Task: estimate the MS2 result for GeSnO3 [Pm-3m].
Answer: calculated E$_{g}$ 1.89 eV

Task: estimate the PBE result for Na2CO3 [P63/mmc].
Answer: calculated E$_{g}$ 3.21 eV

Task: estimate the PBE result for ferroelectric LiO$_{3}$Ta.
Answer: calculated E$_{g}$ 3.71 eV
As measured, LiO3Ta (R3c) has a band gap of 4.7 eV.

Task: estimate the r²SCAN result for Ru5Pt [P-6m2] (+0.75% biaxial strain in the (0001) plane).
Answer: calculated E$_{g}$ 0.00 eV

Task: estimate the HSE06@PBE result for FRb$_{2}$Te$_{2}$Y [No. 65].
Answer: calculated E$_{g}$ 1.69 eV

Task: estimate the PBEsol result for Ba$_{2}$LaO$_{6}$Ta [No. 148].
Answer: calculated E$_{g}$ 3.70 eV

Task: estimate the HSE06@PBE result for InGaN2 [Cm] (-1.2% biaxial strain in the (010) plane).
Answer: calculated E$_{g}$ 1.69 eV
In experiments on In0.5Ga0.5N (alloy, wurtzite, P63mc), the band gap is 1.75 eV (film, 295 K, optical absorption).

Q: What does B3PW91 give for zinc-blende AlAs [F-43m] (at 2 GPa)?
A: The calculated E$_{g}$ is 2.66 eV.
As measured, AlAs (F-43m) at ambient pressure has a band gap of 2.16 eV (approximate).

Q: What does TPSS give for CN$_{3}$Ti$_{4}$ [No. 65] (-1% (100) biaxial strain)?
A: The calculated E$_{g}$ is 0.00 eV.

Task: estimate the HSE06@PBE result for ordered Hf$_{0.5}$Zr$_{0.5}$O$_{2}$ [No. 7] (ε = +2.25% along [001], all other strain components zero).
Answer: calculated E$_{g}$ 5.75 eV

Task: estimate the r²SCAN result for a 2D slab of HfSrTe$_{6}$ (both in-plane lattice constants changed by +1%).
Answer: calculated E$_{g}$ 0.00 eV

Task: estimate the GW (G0W0 from PBE) result for ordered Ge$_{0.5}$Si$_{0.5}$P [No. 156].
Answer: calculated E$_{g}$ 1.53 eV

Task: estimate the PW91 result for Co$_{2}$Hf [No. 227] (under 9 GPa pressure).
Answer: calculated E$_{g}$ 0.00 eV

Task: estimate the revTPSS result for tetragonal Bi2ScAlO6 [P4/mmm, no. 123].
Answer: calculated E$_{g}$ 0.90 eV

Q: What does HSE06@PBE give for AlGaO$_{3}$ [No. 148] (under 1.5 GPa pressure)?
A: The calculated E$_{g}$ is 5.94 eV.
As measured, AlGaO3 (alloy, R-3c) has a band gap of 6.45 eV (film, XPS energy-loss onset).

Q: What does HSE06@PBE give for AlB3N4 [Imm2] (at 2 GPa)?
A: The calculated E$_{g}$ is 3.62 eV.

Q: What does PBE+D3(BJ) give for 1T-Se$_{2}$Ti [No. 164] (under 4.5 GPa pressure)?
A: The calculated E$_{g}$ is 0.00 eV.
In the lab, Se2Ti (P-3m1) at ambient pressure shows a band gap of 0.07 eV.

Task: estimate the AM05 result for willemite-II N$_{4}$Si$_{3}$.
Answer: calculated E$_{g}$ 3.87 eV
As measured, N4Si3 (amorphous) has a band gap of 5.0 eV (298 K).

Q: What does PBE give for Au$_{3}$C$_{3}$Ga$_{2}$In [No. 189]?
A: The calculated E$_{g}$ is 0.00 eV.

Task: estimate the HSE06 result for a sheet of VS2 (+2% biaxial strain in its plane).
Answer: calculated E$_{g}$ 0.67 eV

Task: estimate the r²SCAN result for L10 FePd [P4/mmm] (at 1.5 GPa).
Answer: calculated E$_{g}$ 0.00 eV

Task: estimate the revPBE result for cubic BaTiO3 [Pm-3m] (-0.8% biaxial strain in the (001) plane).
Answer: calculated E$_{g}$ 1.68 eV
In the lab, unstrained BaTiO3 (Pm-3m) shows a band gap of 3.41 eV (thermal gap from high-temperature equilibrium conductivity (above 600 C), conductivity minimum vs PO2).

Task: estimate the PBE+SOC result for AgHF2 [R-3m] (at 4 GPa).
Answer: calculated E$_{g}$ 1.38 eV

Task: estimate the GW (G0W0 from PBE) result for BGaN$_{2}$ [No. 156].
Answer: calculated E$_{g}$ 4.78 eV

Task: estimate the HSE06@PBE result for Li2TaNbO6 [C2].
Answer: calculated E$_{g}$ 5.78 eV

Task: estimate the PW91 result for SrBaHf2O6 [P4/mmm] (+1.6% biaxial strain in the (110) plane).
Answer: calculated E$_{g}$ 3.56 eV

Q: What does HSEsol give for tetragonal MgMoO$_{6}$Sr$_{2}$ (-2.4% [100] uniaxial strain)?
A: The calculated E$_{g}$ is 3.58 eV.
Experiment gives unstrained MgMoO6Sr2 (I4/m) a band gap of 2.7 eV (powder, diffuse reflectance).

Q: What does LDA give for HfSSe [R3m] (-1.2% uniaxial strain along [1-100]) (remark: doubtful: the gap is so narrow that the bands may be crossed or inverted)?
A: The calculated E$_{g}$ is 0.13 eV.

Task: estimate the r²SCAN result for ordered Si$_{0.5}$Ge$_{0.5}$ [No. 156] (-2% [0001] uniaxial strain).
Answer: calculated E$_{g}$ 0.58 eV
In the lab, Si0.5Ge0.5 (alloy, amorphous) shows an optical gap of 1.45 eV (film, hydrogenated a-Si,Ge:H, about 50 at.% Ge, glow discharge, Tauc plot).

Q: What does optB88-vdW give for TaTe2 [R3m]?
A: The calculated E$_{g}$ is 0.00 eV.
When TaTe2 (C2/m) is measured, the band gap is 0 eV (metallic, no gap).

Q: What does PBE give for a 2D slab of Te$_{2}$Zr (uniaxially strained by +0.5% along a shortest lattice vector)?
A: The calculated E$_{g}$ is 0.00 eV.

Q: What does optB88-vdW give for Ge$_{2}$SnTe$_{3}$ [No. 1] (P1 ordering, 56% unlike pairs)?
A: The calculated E$_{g}$ is 0.46 eV.